Calculated properties

## RuCo3GeSi3 [R3], Pt_Ru, sublattice concentration 1/4
GGA-PBE results
lattice parameter along the a axis: 6.436 Å
length of lattice vector c: 8.016 Å
⟨d⟩ from the doped site to its 13 NNs: 2.661 Å
lattice volume change on a per-atom basis: 0.350 %

## HfZrSi2O8 [Cm], vanadium incorporated on the silicon sublattice (site 2 of 2), 25% V substitution
r²SCAN results
lattice parameter along the a axis: 12.27 Å
b-axis length: 3.769 Å
length of lattice vector c: 6.498 Å
⟨d⟩ from the doped site to its 6 NNs: 1.946 Å
lattice volume change on a per-atom basis: 2.881 %

## γ-InSe [R3m], Sn substituting for In (site 1 of 2), 1 in 14
r²SCAN+D3(BJ) results
lattice parameter along the a axis: 4.038 Å
length of lattice vector c: 25.33 Å
⟨d⟩ from the doped site to its 4 NNs: 2.779 Å
lattice volume change on a per-atom basis: 0.831 %

## BaAuAs [P63/mmc]
GGA-PBEsol results
lattice parameter along the a axis: 4.541 Å
length of lattice vector c: 9.023 Å
measured: a = 4.535, c = 9.027 Å (diffraction)

## vanadium monoselenide (VSe) [P63/mmc]
GGA-PBEsol results
remark: not the ground state
lattice parameter along the a axis: 3.659 Å
length of lattice vector c: 5.776 Å
mass per unit volume: 6.441 g/cm3
⟨d_NN⟩: 2.559 Å
separation of the closest pair of atoms: 2.559 Å
measured: a = 3.66, c = 5.95 Å (NiAs type)

## MgCdZnO3 [P3m1], P substituting for O (next to 3 Cd and 1 Mg), 1 in 18
GGA-PBEsol results
lattice parameter along the a axis: 3.358 Å
length of lattice vector c: 16.66 Å
⟨d⟩ from the doped site to its 4 NNs: 2.462 Å
lattice volume change on a per-atom basis: 2.534 %

## AlB2P3 [Cmc21]
GGA-PBE results
lattice parameter along the a axis: 10.32 Å
b-axis length: 5.955 Å
length of lattice vector c: 5.613 Å

## lanthanum tantalate (LaTaO4) [C2/m]
GGA-PBEsol results
lattice parameter along the a axis: 13.95 Å
b-axis length: 3.998 Å
length of lattice vector c: 7.372 Å
mass per unit volume: 6.437 g/cm3
⟨d_NN⟩: 1.999 Å
conventional-cell β: 105.6 deg